Simulation summary

GaAlN2 in C2/m was studied in PET-MAD-S 1.6 (machine-learned potential), where its V/N equals 8.8 Å³ per atom.
Within PBE, PbTiO3 in Amm2 is found to have a V/N of 13.0 Å³ per atom. Measurements on PbTiO3 (P4mm) find a volume of 12.62 Å³/atom (298 K, diffraction).
Within PBEsol, Ti5TaO10 in Amm2 is found to have a V/N of 11.5 Å³ per atom.
NbPBr in P-6m2 (-0.5% (0001) biaxial strain) was studied in PBE+D3(BJ), where its V/N equals 19.5 Å³ per atom.
Mo2V2S7Se in P3m1 was studied in PBE+D3(BJ), where its V/N equals 17.2 Å³ per atom.
BC2P in P2221 was studied in SevenNet-0 (machine-learned potential) (remark: doubtful: it relaxed to a cell whose proportions differ from the given one's by over 8%), where its V/N equals 8.1 Å³ per atom.
VO2 in Pnma was studied in PET-OMat-S (machine-learned potential), where its V/N equals 16.3 Å³ per atom. When VO2 (P21/c) is measured, the volume is 9.84 Å³/atom (diffraction).
Within Tersoff (force field), Ge2Si3 in C2/m (-2.4% (001) biaxial strain) is found to have a V/N of 20.4 Å³ per atom.
Within EAM (force field), Ni3Fe in R-3m is found to have a V/N of 10.7 Å³ per atom. Measurements on Ni3Fe (Pm-3m) find a volume of 11.14 Å³/atom (diffraction).
alpha-Sn in Fd-3m ([001] axis strained uniaxially by +0.8%) was studied in PBE+D3(BJ), where its V/N equals 36.1 Å³ per atom. As measured, unstrained Sn (Fd-3m) has a volume of 34.19 Å³/atom (diffraction).
BN in P-6m2 (+2% (0001) biaxial strain) was studied in GFN1-xTB (tight binding), where its V/N equals 9.6 Å³ per atom. Experiment gives unstrained BN (F-43m) a volume of 5.91 Å³/atom (diffraction).
Within PBE+D3(BJ), Se in Pm-3m is found to have a V/N of 21.8 Å³ per atom. When Se (P21/c) is measured, the volume is 29.25 Å³/atom (150 K, diffraction).